## Ni2PdIn2 (P3m1, no. 156)
MACE-MPA-0 (machine-learned potential) results
formation energy: -0.20 eV/atom

## GeH2Br2 (C2/c)
DFT (LDA) results
mean electron effective mass: 0.43 m_e

## Rb2MgHgF6 (Fm-3m, no. 225)
PBEsol+D3 results
remark: doubtful
hole mass (harmonic mean over directions): 3.918 m_e

## Ir2ZnAl (Pm-3m, no. 221)
rVV10 results
remark: doubtful
density of states within about 0.4 eV of the Fermi level: 0.266 states/eV per atom

## C3H3BrN2O3 (P2_1/m, no. 11), +1% equibiaxial strain in (100)
rVV10 results
theoretical band gap: 2.87 eV

## scheelite-type ZrSiO4, -0.75% equibiaxial strain in (110)
DFT-HSE06 results
volume: 9.7 Å³/atom
measured: unstrained ZrSiO4 (I41/a): volume = 9.81 Å³/atom (diffraction)

## Ba2InO3Br (P4/nmm)
MACE-MPA-0 (machine-learned potential) results
formation energy: -2.34 eV/atom

## SnReS4 (C2/m, no. 12), 2 GPa
DFT-HSE06 results
density of states within about 0.2 eV of the Fermi level: 0.282 states/eV per atom
spin polarisation near the Fermi level: -8.23 %
largest spin moment on one atom: 1.081 μB

## Y2Zn2In (P4/mbm, no. 127)
DFT-r2SCAN results
remark: doubtful
density of states within about 0.2 eV of the Fermi level: 0.616 states/eV per atom

## Mn2O3 (R-3, no. 148), -3% equibiaxial strain in (0001)
DFT-PBEsol results
largest spin moment on one atom: 4.497 μB
mean in-plane stress, positive in tension: -5.110 GPa
measured: unstrained Mn2O3 (Pbca): ordered moment = 3.1 μB (for Mn, 2 K, neutron powder diffraction)

## PuZn2 (Fd-3m, no. 227)
DFT-PBEsol results
theoretical band gap: 0.00 eV

## Sc2ZrPd (P4/mmm)
DFT (LDA) results
density of states within about 0.2 eV of the Fermi level: 1.091 states/eV per atom
mean Fermi velocity: 3.088 10⁵ m/s

## C7H7NO3Te (P-1, no. 2)
r²SCAN+D3(BJ) results
theoretical smallest direct gap: 1.780 eV

## C12H10CuN12 (P-1, no. 2), -1.5% equibiaxial strain in (001)
r²SCAN+D3(BJ) results
largest spin moment on one atom: 0.678 μB
energy relative to the unstrained cell: 0.389 meV/atom
mean in-plane stress, positive in tension: -0.406 GPa

## Fe2CoNi3 (P2/m)
DFT-PBEsol results
net magnetic moment: 1.47 μB/atom

## CuInSeS (C2, no. 5), P1-type order, 50% pairs of dissimilar atoms
PET-OMat-S (machine-learned potential) results
volume: 23.6 Å³/atom

## MnCu2Zn (P4/mmm, no. 123)
DFT-HSE06 results
density of states within about 0.4 eV of the Fermi level: 0.271 states/eV per atom
largest spin moment on one atom: 4.176 μB

## NaLiHfF6 (P312, no. 149)
DFT (LDA) results
remark: doubtful
mean electron effective mass: 4.07 m_e

## WMoO6 (R3m, no. 160), -0.5% equibiaxial strain in (0001)
mTASK results
theoretical band gap: 2.92 eV

## Mg2Hg2ZnTe5 (I-4m2, no. 119), -1% equibiaxial strain in (001)
OFR2 results
mean electron effective mass: 0.09 m_e

## Gd3SnN (Pm-3m)
DFT-PBEsol results
formation energy: -1.17 eV/atom

## Ba2LaTaO6 (C2/m, no. 12), uniaxially strained by +1% along [100]
DFT-r2SCAN results
energy relative to the unstrained cell: 0.714 meV/atom
uniaxial stress, positive in tension: 1.566 GPa

## Mn2Ni3Au3 (Pmmm, no. 47)
HISS results
remark: doubtful: it relaxed to a cell whose proportions differ from the given one's by over 8%
net magnetic moment: 1.53 μB/atom

## C10H12N2O8S2 (P-1), -2% biaxial strain in the (001) plane
r²SCAN+D3(BJ) results
remark: doubtful
mean electron effective mass: 3.94 m_e

## Ti6Al3C2N (P6322)
DFT-r2SCAN results
density of states within about 0.4 eV of the Fermi level: 0.390 states/eV per atom

## Sn5SSe3Te (R3m, no. 160)
optB88-vdW results
theoretical band gap: 0.00 eV

## Ag9Pt (Pmmm, no. 47)
rev-vdW-DF2 results
remark: doubtful: the k-mesh, or the interpolation on it, may be too coarse
density of states within about 0.2 eV of the Fermi level: 0.316 states/eV per atom

## Sc3In2N5 (Immm)
rSCAN results
mean electron effective mass: 0.34 m_e

## MnPd5Bi (P4/mmm), spins parallel
optB86b-vdW results
net magnetic moment: 0.64 μB/atom

## MnCdGe2As4 (I-4, no. 82)
MACE-MPA-0 (machine-learned potential) results
lowest optical phonon at the zone centre (negative if imaginary): 45.07 cm⁻¹

## MnSbS2Br (C2/m, no. 12), -1% equibiaxial strain in (001)
DFT-r2SCAN results
largest spin moment on one atom: 4.480 μB
energy relative to the unstrained cell: 1.360 meV/atom
mean in-plane stress, positive in tension: -0.921 GPa

## MoFeIr2 (P4/mmm)
DFT-HSE06 results
density of states within about 0.2 eV of the Fermi level: 0.403 states/eV per atom
mean Fermi velocity: 5.242 10⁵ m/s
shear modulus (Hill average): 229.4 GPa
Young's modulus (Hill average): 564.5 GPa
elastic constant C11: 574.5 GPa
elastic constant C12: 230.5 GPa